Crystal, Space group, Case, Method, Remark, Calculated lowest direct bandgap [eV], measured
Cd₃Zn₃SSe₅, "P3m1, no. 156", -, HSE06, -, 1.699, -
tantalum(V) oxide, "Cmmm, no. 65", -0.75% uniaxial strain along [010], PBE0@PBE, -, 5.167, "unstrained Ta2O5 (Amm2): band gap 4.0 eV (powder, diffuse reflectance)"
La₂Cl₃I₃, "Amm2, no. 38", -1.5% uniaxial strain along [100], HSEsol, -, 2.672, -
SrCaTiSnO₆, "I4̄, no. 82", -1% biaxial strain in the (100) plane, LDA, -, 2.817, -
dolomite-type CdMgC₂O₆, "R3̄, no. 148", -, PW91, -, 4.654, -
ZrCl4, P2/c, +2.4% biaxial strain in the (010) plane, HSE06@PBE, -, 5.231, -
Cs2Pb2Br3I3, Pmmm, at 0.5 GPa, HSE06@PBE, -, 1.531, "Cs2Pb2Br3I3 (alloy, Pnma): band gap 2.17 eV (film, 295 K, optical absorption)"
LiVF₃, "R3̄, no. 148", -1% biaxial strain in the (0001) plane, WC, -, 2.175, -
HfZrSi₂O₈, "C222, no. 21", on the lattice of HfZrTi2O8, LDA+U, -, 3.346, -
CdI2-type MgBr2, P-3m1, -0.5% biaxial strain in the (0001) plane, HSE06@PBE, -, 5.625, unstrained MgBr2 (P-3m1): band gap 8.2 eV
Na₄LiF₅, "I4/mmm, no. 139", -, PBEsol, -, 6.008, -
GeSb₂Se₂Te₂, -, "two-dimensional (2D) nanosheet, -0.75% biaxial strain in its plane", RPBE, -, 0.709, -
caesium chloride, "F4̄3m, no. 216", -, HSE06@PBE, -, 5.960, "CsCl (CsCl type, Pm-3m): band gap 8.3 eV (mostly low-temperature values)"
ScBi₂SbS₆, "R3m, no. 160", -, LDA, -, 0.568, -
Ge₃Si₃N₈, "Pm, no. 6", "+1% uniaxial strain along [100], other dimensions held", HSE06@PBE, -, 4.546, -
AlBN₂, "Amm2, no. 38", at 1 GPa, rVV10, -, 2.652, -
In₂GaAlO₆, "P6̄m2, no. 187", "+1% biaxial strain in the (0001) plane, other dimensions held", PBE, -, 2.041, -
GaAlPAs, "Pmm2, no. 25", -0.8% uniaxial strain along [010], LDA, -, 1.223, -
Cu2ZnO4, I41/amd, -1% biaxial strain in the (100) plane, PBEsol, -, 0.416, -
ilmenite-type LN, -, at 4 GPa, HSE06@PBE, -, 5.875, "LiNbO3 (R3c) at ambient pressure: smallest direct gap 4.3 eV (single crystal, 298 K, direct transition)"
akimotoite (magnesium metasilicate), "R3̄, no. 148", -, TPSS, -, 6.259, "MgSiO3 (enstatite, Pbca): band gap 8.8 eV (300 K, normal-incidence specular reflectance)"
In₃GaO₆, "R3, no. 146", -, PBE0@PBE, -, 3.737, -
spinel trihafnium tetranitride, -, -, PBEsol, doubtful, 0.934, "Hf3N4 (cubic Th3P4 type, I-43d): band gap 1.8 eV (nearly direct; spectroscopy combined with theory, soft X-ray spectroscopy)"
Li2TaNbO6, R3, +2.4% biaxial strain in the (0001) plane, PBE0@PBE, -, 6.700, -
RbBe2BO3F2, R32, -, r2SCAN, -, 6.762, optical gap 7.75 eV (UV absorption edge)
PbHgSeTe, "P6₃mc, no. 186", "+2.4% biaxial strain in the (0001) plane, other dimensions held", LDA, -, 0.449, -
w-boron nitride, -, +1.2% uniaxial strain along [1-100], GW (G0W0 from PBEsol), -, 10.05, "BN (hexagonal (layered), P63/mmc): smallest direct gap 6.42 eV (film, 300 K, photocurrent excitation spectroscopy)"
lanthanum copper oxyselenide, "P4/nmm, no. 129", -, PBEsol0, -, 3.355, "band gap 2.82 eV (tetragonal, direct)"
2H-copper indium oxide, -, -3% biaxial strain in the (0001) plane, HSEsol, -, 2.651, -
Hf2ZrTiO8, Pmm2, -, revTPSS, -, 2.405, -
MgTiS₃, "P1, no. 1", +0.75% shear strain between [100] and [010], HSE06, doubtful: the differences between the cells may be largely numerical noise or rounding, 0.950, -
wurtzite cadmium(II) telluride, -, -, r2SCAN, -, 1.226, "CdTe (wurtzite, P63mc): band gap 1.53 eV (nanostructure, micro-photoluminescence)"